With DFT-r2SCAN, we obtain for Y2Mo2O7 (Fd-3m) (+1.6% uniaxial strain along [001]) a V/N of 12.4 Å3/atom. As measured, unstrained Y2Mo2O7 (Fd-3m) has a volume of 12.17 Å³/atom (diffraction).
With MACE-MPA-0 (machine-learned potential), we obtain for Li4SrCS (P-6m2) a V/N of 18.1 Å3/atom.